[optB88-vdW] monoclinic Br4RbSTa in C2, neutral rubidium self-interstitial, 28-atom cell: computed widest gap near the Fermi level = 1.771 eV, computed gap between filled and empty levels = 0.000 eV
[HSE12] monoclinic Pb4SSnTe4 in C2/m, neutral tin self-interstitial, 30-atom cell: computed widest gap near the Fermi level = 0.323 eV, computed gap between filled and empty levels = 0.140 eV
[LDA] Mg2PN3 in Cmc21, Se substituting for P, 1 in 6: computed widest gap near the Fermi level = 1.740 eV, computed gap between filled and empty levels = 0.240 eV [observed: undoped Mg2PN3 (Cmc21): band gap 5.0 eV (powder, diffuse reflectance)]
[LDA] HgGa2Se2Te2 in C2, S substituting for Te, 1 in 10: computed widest gap near the Fermi level = 0.605 eV, computed gap between filled and empty levels = 0.605 eV
[r2SCAN0] tetragonal tungstia in P4/ncc: computed widest gap near the Fermi level = 3.358 eV, computed gap between filled and empty levels = 3.358 eV [observed: WO3 (P21/c): band gap 2.8 eV (n-type)]
[PBEsol] hexagonal CuGeS7Y3 in P6_3, selenium atom occupying a sulfur lattice site (site 2 of 3), 1 in 28: computed widest gap near the Fermi level = 1.676 eV, computed gap between filled and empty levels = 1.676 eV [observed: undoped CuGeS7Y3 (hexagonal, P63): band gap 2.12 eV (approximate)]
[HSE06] barite (barium sulphate), neutral barium vacancy, 48-atom cell: computed widest gap near the Fermi level = 7.417 eV, computed gap between filled and empty levels = 0.200 eV, net spin moment of the cell = 2 μB, largest spin moment on one atom = 0.254 μB
[HSE06] cubic Mg6O8Ti in Fm-3m, gallium atom occupying a magnesium lattice site, 4.17% Ga: computed widest gap near the Fermi level = 4.367 eV, computed gap between filled and empty levels = 0.135 eV, net spin moment of the cell = 1 μB, largest spin moment on one atom = 0.363 μB
[r²SCAN] zinc-blende magnesium monosulfide, neutral magnesium vacancy, 54-atom cell: computed widest gap near the Fermi level = 3.479 eV, computed gap between filled and empty levels = 0.000 eV
[HSE06] rocksaline MgMoN2, manganese atom occupying a magnesium lattice site, 12.5% Mn: computed widest gap near the Fermi level = 1.161 eV, computed gap between filled and empty levels = 1.161 eV, net spin moment of the cell = 5 μB, largest spin moment on one atom = 4.252 μB
[RS-DDH] monoclinic wolframite scandium orthoniobate, hafnium atom occupying a niobium lattice site, 1 in 4: computed widest gap near the Fermi level = 4.447 eV, computed gap between filled and empty levels = 0.660 eV, net spin moment of the cell = 1 μB, largest spin moment on one atom = 0.215 μB [observed: undoped ScNbO4 (monoclinic wolframite-type, P2/c): band gap 4.8 eV (powder, UV-vis diffuse reflectance)]
[HSE06] monoclinic Ag2In2S3Se in C2, chlorine atom occupying a sulfur lattice site (site 1 of 2), 1 in 12: computed widest gap near the Fermi level = 1.255 eV, computed gap between filled and empty levels = 0.000 eV